DFT results

| compound | space group | system | method | remark | result | measured |
|---|---|---|---|---|---|---|
| SrCa₂Cd | Cmcm, no. 63 | wavelength: 532, thickness: 10 | DFT (PBEsol) | - | b* color value (+ yellow, − blue) 5; C* 6; integrated solar absorptance A_sol of an optically flat surface 29 %; light transmittance τv of a layer of thickness 10 nm under daylight illumination 57 %; photon-energy span of the hyperbolic band 0.00 eV; reflectivity difference ΔR between polarisations at λ = 532 nm 12 points | - |
| Pd₃P₂S₈ | P3̄m1, no. 164 | - | HSE06 hybrid DFT | - | theoretical bandgap energy 2.73 eV | band gap = 2.0 eV (trigonal layered kagome, single crystal, optical transmittance) |
| Rb2PtTe2 | Immm | - | r²SCAN, of the electrons alone, at long wavelengths | - | refractive index anisotropy (Δn) 1.062; optical refractive index 2.484 | - |
| Y₂MgSn | Fm3̄m, no. 225 | - | DFT (PBEsol) | - | V/N 25.2 Å3/atom | - |
| Li₃CrO₃F | Pm3̄m, no. 221 | - | r²SCAN+U | the magnetic order is undecided | maximum magnetic moment on an individual atom 1.84 Bohr magnetons; magnetization 0.00 T; magnitude of the spin polarisation P at the Fermi energy 0.0 %; magnetic energy difference ΔE = E_other − EFM (lowest-energy other order) -4 meV per magnetic atom | - |
| YSbTe | P4/nmm | - | r2SCAN meta-GGA | - | density ρ 6.61 g cm⁻³; decomposition energy ΔEd (compound minus competing phases) -36 meV per atom; energy of cohesion 4.27 eV/atom; density of states at the Fermi level 0.16 per eV per atom | - |
| LaSeBr | P2₁/c, no. 14 | - | r²SCAN+rVV10 | - | net spin moment 0.00 μ_B/atom | - |
| KZnPO₄ | P6₃, no. 173 | - | r2SCAN meta-GGA | - | net spin moment 0.00 μ_B/atom | - |
| KTh₂V₃O₁₂ | I4₁/a, no. 88 | - | r2SCAN meta-GGA | - | V/N 13.3 Å3/atom | - |
| Mg₂TlGa | Fm3̄m, no. 225 | - | linear response in PBEsol | - | electron-phonon coupling constant λ 0.76 | - |
| SnI₂Cl₆ | Imm2, no. 44 | - | r2SCAN meta-GGA | - | I EFG Vzz 192.28 10²¹ V/m²; EFG asymmetry parameter η at I 0.05; highest ν_NQR(¹²⁷I) 959.1 MHz | - |
| CaPoF6 | R-3 | - | r²SCAN+rVV10 | - | V/N 16.5 Å3/atom | - |
| Ba₃Rh₄Ge₄ | I4̄3m, no. 217 | - | DFT (PBEsol) | - | net spin moment 0.00 μ_B/atom | - |
| PbBiTeI₃ | P3m1, no. 156 | - | vdW-DF3-opt2 | - | V/N 39.7 Å3/atom | - |
| KSr₃Cu₄ | P6̄m2, no. 187 | - | r2SCAN meta-GGA | - | electron-phonon resistivity at 300 K 11.2 μΩ cm | - |
| SrCdSbH | P3m1, no. 156 | - | r2SCAN meta-GGA | - | net spin moment 0.00 μ_B/atom | - |